Simulation summary

We ran DFT-PBE on tetragonal NiCo2Nb [P4/mmm, No. 123] and found that its average volume per atom is 12.6 Å³/atom.
We ran CHGNet 0.3.0 (machine-learned potential) on TaWSi4 [C2/m] (-1.2% biaxial strain in the (010) plane) and found that its average volume per atom is 14.2 Å³/atom.
We ran GFN1-xTB (tight binding) on SnSiGe2 [P3m1] (P3m1 order with 75% unlike pairs) and found that its average volume per atom is 25.6 Å³/atom.
We ran PET-MAD-S 1.6+D3(BJ) (machine-learned potential) on rhombohedral ordered In0.5Al1.5O3 [R3, No. 146] (biaxially strained by -0.75% in the (10-10) plane) and found that its average volume per atom is 9.3 Å³/atom.
When tetragonal CuSnPF [P4/mmm, No. 123] is calculated with WC, the average volume per atom is 16.9 Å³/atom.
When trigonal AlGa2P3 [P3m1, No. 156] (-1% [0001] uniaxial strain) is calculated with DFT (LDA), the average volume per atom is 20.0 Å³/atom.
When rhombohedral ordered W0.25Mo0.75 [R-3m, No. 166] is calculated with DFT-r2SCAN, the average volume per atom is 15.8 Å³/atom.
When orthorhombic ordered Ga0.5Al0.5Sb0.25P0.25As0.5 [Fmm2, No. 42] is calculated with PET-OMat-S (machine-learned potential), the average volume per atom is 24.4 Å³/atom.
We ran PET-OMAD-S (machine-learned potential) on Ta4WC5 [I4/m] (+4.5% uniaxial strain along [001]) and found that its average volume per atom is 11.1 Å³/atom.
When hexagonal SnPd [P63/mmc, No. 194] is calculated with PET-OMAD-S (machine-learned potential), the average volume per atom is 19.7 Å³/atom. As measured, SnPd (Pnma) has a volume of 18.74 Å³/atom (diffraction).
When Fe3Co4Pt [Cmmm] (+1.2% uniaxial strain along [001]) is calculated with MACE-MPA-0 (machine-learned potential), the average volume per atom is 12.2 Å³/atom.
When hexagonal AlHf [P-6m2, No. 187] (-1% [1-100] uniaxial strain) is calculated with DFT-PBE, the average volume per atom is 19.6 Å³/atom.
When monoclinic NiIr2Pd3Si3 [Pm, No. 6] is calculated with vdW-DF-C09, the average volume per atom is 13.6 Å³/atom.
We ran DFT-r2SCAN on cubic Pa3Sb4 [I-43d, No. 220] (+0.5% [110] uniaxial strain) and found that its average volume per atom is 27.4 Å³/atom.
When vacancy-ordered double perovskite Cs2PtCl6 [Fm-3m] is calculated with DFT-PBEsol, the average volume per atom is 29.3 Å³/atom. In experiments on it, the volume is 29.35 Å³/atom (diffraction).
When GeCSi6 [Pm] (-3% biaxial strain in the (001) plane) is calculated with SevenNet-l3i5 (machine-learned potential), the average volume per atom is 17.5 Å³/atom.